Calculated properties

- LaTiO3 (P3m1): r2SCAN density of electronic states g(E) within roughly 0.2 eV on either side of the Fermi level 0.412 states/eV per atom, spin polarization near the Fermi level 100 %, maximum spin magnetic moment on a single atom 0.904 Bohr magnetons [measured: LaTiO3 (orthorhombic, Pnma): ordered moment 0.45 μB (for Ti, 10 K)]
- C18H12F4 (P-1): LDA (remark: doubtful) CBM effective mass 1.85 mₑ
- ordered Sn0.75Ge0.25O2 (Immm), -2.4% biaxial strain parallel to (001): HSE06 volume per atom 10.9 Å^3/atom
- Mn5Ru (P-62m): PET-OMat-S (machine-learned potential) bulk elastic modulus 227 GPa
- A-type Y2O3 (P-3m1): HSE06 calculated band gap Eg 5.75 eV [measured: Y2O3 (Ia-3): band gap 5.6 eV (approximate value)]
- RuNi7Ge4 (P-3m1): TASK calculated band gap Eg 0.00 eV
- ordered In0.6Ga0.4As (C2), +1.2% biaxial strain parallel to (100): r2SCAN energy relative to the unstrained structure 2.321 meV per atom, average in-plane normal stress (+ tensile, − compressive) 1.210 GPa
- SnAl2C (R-3m): LDA density of electronic states g(E) within roughly 0.2 eV on either side of the Fermi level 0.257 states/eV per atom, avg. Fermi velocity vF 10.06 10⁵ m/s
- P (R-3m): PBE0 calculated smallest direct gap 4.700 eV [measured: P (black phosphorus, Cmce): band gap 0.3 eV (bulk)]
- NaLiZnTe2 (P3m1), -1.5% biaxial strain parallel to (0001): HSE06 ε⊥ (normal to the (0001) plane) 0.886 %
- Ni4Al (I4/m): EAM (force field) volume per atom 11.8 Å^3/atom
- Ta5W3 (P4/mmm): SevenNet-l3i5 (machine-learned potential) formation energy -0.11 eV atom⁻¹
- Sr2YFeO6 (Fm-3m): MACE-MPA-0+D3(BJ) (machine-learned potential) speed of sound (longitudinal, polycrystalline) 6.312 km/s, polycrystalline shear wave velocity 3.429 km/s, Debye temperature from elastic constants 480.3 K
- Au3Ni5 (I-4m2), spins ferromagnetic: r2SCAN+rVV10 volume per atom 13.0 Å^3/atom
- 6H-SiC (P63mc): DD-RSH-CAM calculated band gap Eg 3.15 eV [measured: band gap 2.86 eV (6H, 298 K, indirect)]
- CaAl2P2 (P63/mmc): MACE-MPA-0 (machine-learned potential) bulk elastic modulus 70 GPa
- WNiP (P-62m), -3.6% strain along [0001], no Poisson relaxation: PBEsol calculated band gap Eg 0.00 eV
- MnTe2 (R-3m): r2SCAN+rVV10 volume per atom 26.7 Å^3/atom [measured: MnTe2 (Pa-3): volume 27.89 Å³/atom (diffraction)]
- In5GaP4Sb2 (Pmm2): M06-HF calculated smallest direct gap 5.051 eV
- simple cubic As: r2SCAN+D3(BJ) density of electronic states g(E) within roughly 0.4 eV on either side of the Fermi level 0.260 states/eV per atom
- NiCu6Zn (P4/mmm), -0.75% biaxial strain in the (001) plane: r2SCAN lattice parameter a 5.047 Å, c-axis length 3.610 Å, density 9.125 g/cm³, mean nearest-neighbor separation 2.505 Å, smallest first-neighbour distance of nickel 2.520 Å, maximum first-shell Ni–neighbour separation r_max 2.524 Å
- OsBi6O12 (R-3), pressurized to 8 GPa: r2SCAN volume per atom 14.1 Å^3/atom
- Co2Pt2PdNi (P4mm), +1.5% biaxial strain parallel to (001): PBEsol+SOC net magnetization 0.91 μ_B/atom
- Ni2AgCuAl6 (P3m1), +1.5% shear strain between [0001] and [11-20]: r2SCAN density of electronic states g(E) within roughly 0.2 eV on either side of the Fermi level 0.190 states/eV per atom, energy relative to the unstrained structure 0.797 meV per atom, σ_shear 1.194 GPa